Calculated properties

Ba2ZrTiO6 (space group Pmm2), -2.25% biaxial strain in the (001) plane by GLLB-SC (remark: doubtful) → hole mass (harmonic mean over directions) 1.795 m_e
Hf2ZrNbO8 (space group R3m, no. 160) by PBEsol → formation energy -3.3 eV/atom
strontiofluorite (strontium fluoride), (001)-plane biaxial strain: -0.75% by PET-OMat-S+D3(BJ) (machine-learned potential) → volume 16 Å³/atom; vs experiment: unstrained SrF2 (Fm-3m): volume = 15.54 Å³/atom (diffraction)
GeSiN2O (space group P2_1, no. 4), (100)-plane biaxial strain: +1.5% by PBEsol → mean electron effective mass 0.41 m_e
Hf2SSe2Te (space group P3m1), P3m1 order with 30% unlike pairs by PBE+D3(BJ) → formation energy -1.3 eV/atom
L10 CuNi by PBEsol → lattice constant a 2.466 Å, lattice constant c 3.551 Å, density 9.402 g/cm³, mean distance to the nearest neighbour 2.466 Å, shortest distance from Cu to its first shell of neighbours 2.466 Å, longest distance from Cu to its first shell of neighbours 2.488 Å
CuBiSbCl (space group P3m1, no. 156), at 2 GPa by PBE+D3(BJ) → calculated smallest direct gap 0.613 eV
ZrTiVN3 (space group P3m1, no. 156), -0.8% [1-100] uniaxial strain by PET-OMAD-S (machine-learned potential) → volume 10 Å³/atom
MgZn4O5 (space group P3m1, no. 156), (0001)-plane biaxial strain: -1% by PBEsol → volume 12 Å³/atom
WVS4 (space group P-6m2, no. 187), (0001)-plane biaxial strain: -1% by PBE+D3(BJ) → lattice constant a 3.117 Å, lattice constant c 11.90 Å, density 6.023 g/cm³, mean distance to the nearest neighbour 2.367 Å, shortest distance from S to its first shell of neighbours 2.335 Å, longest distance from S to its first shell of neighbours 2.399 Å
HfZr2TiS8 (space group I-42m, no. 121) by PBEsol+U → volume 20 Å³/atom
NaCrF3 (space group Cmcm, no. 63) by PET-OMat-S (machine-learned potential) → volume 13 Å³/atom
Sn4S3Se (space group Imm2) by rev-vdW-DF2 (remark: doubtful: the gap is so narrow that the bands may be inverted) → hole mass (harmonic mean over directions) 0.112 m_e
GaAlO3 (space group R32, no. 155), (0001) plane strained biaxially by +2%, remaining dimensions unchanged by MACE-MPA-0 (machine-learned potential) → energy relative to the unstrained cell 12.77 meV/atom, mean in-plane stress, positive in tension 10.43 GPa
WMoS2Se2 (space group Pm), -1.5% biaxial strain in the (001) plane by GFN1-xTB (tight binding) (remark: doubtful: it relaxed to a cell whose proportions differ from the given one's by over 8%) → volume 18 Å³/atom
TiV2MoN4 (space group P3m1, no. 156), P3m1 chemical order, 9% hetero-pairs by PBEsol → calculated band gap 0.0 eV